DFT results

Q: What does PET-OMat-S+D3(BJ) (machine-learned potential) give for Sb$_2$Se$_2$Te in Cm?
A: The cell volume per atom is 28 Å3/atom.
When Sb2Se2Te (R3m) is measured, the volume is 28.79 Å³/atom (diffraction).

Task: estimate the PET-OMat-S (machine-learned potential) result for aluminum nitride in F$\bar{4}$3m.
Answer: cell volume per atom 11 Å3/atom
Experimentally, AlN (P63mc) has a volume of 10.43 Å³/atom (diffraction).

Q: What does LDA give for MoTe$_4$Br in P$\bar{1}$?
A: The cell volume per atom is 29 Å3/atom.

Task: estimate the PET-OMat-S+D3(BJ) (machine-learned potential) result for K$_2$Na$_2$H$_4$Se$_3$S in Cm.
Answer: cell volume per atom 21 Å3/atom

Task: estimate the PET-OMat-S (machine-learned potential) result for Ga4Sb2AsP in P-42m.
Answer: cell volume per atom 26 Å3/atom

Task: estimate the PBE+D3 result for Ge$_2$As$_2$O in Cmc2$_1$.
Answer: cell volume per atom 22 Å3/atom

Task: estimate the SevenNet-0 (machine-learned potential) result for EuCo2As2 in I4/mmm.
Answer: cell volume per atom 17 Å3/atom

Q: What does PBEsol give for TaNbP2 in Pc?
A: The cell volume per atom is 16 Å3/atom.

Task: estimate the PBEsol result for IrAgTe$_4$ in P2$_1$/c.
Answer: cell volume per atom 24 Å3/atom

Q: What does PBE give for Cu in Fm-3m?
A: The cell volume per atom is 12 Å3/atom.
When Cu (Fm-3m) is measured, the volume is 11.81 Å³/atom (diffraction).

Task: estimate the PBEsol result for Mg$_2$SiGeO$_6$ in Cm.
Answer: cell volume per atom 10 Å3/atom

Q: What does PET-OMat-S (machine-learned potential) give for SnSi2Ge in P3m1?
A: The cell volume per atom is 25 Å3/atom.

Q: What does PBE+D3(BJ) give for Sb$_2$SeTe$_2$ in R3m?
A: The cell volume per atom is 30 Å3/atom.
Experimentally, Sb2SeTe2 (R-3m) has a volume of 30.32 Å³/atom (302 K, diffraction).

Q: What does PBE give for W$_3$Au$_5$ in Im$\bar{3}$m?
A: The cell volume per atom is 17 Å3/atom.

Task: estimate the PBE result for AlGa$_3$P$_2$As$_2$ in R3m.
Answer: cell volume per atom 22 Å3/atom

Task: estimate the PBEsol result for orthorhombic lanthanum tantalate.
Answer: cell volume per atom 14 Å3/atom
When LaTaO4 (Cmc21) is measured, the volume is 13.72 Å³/atom (diffraction).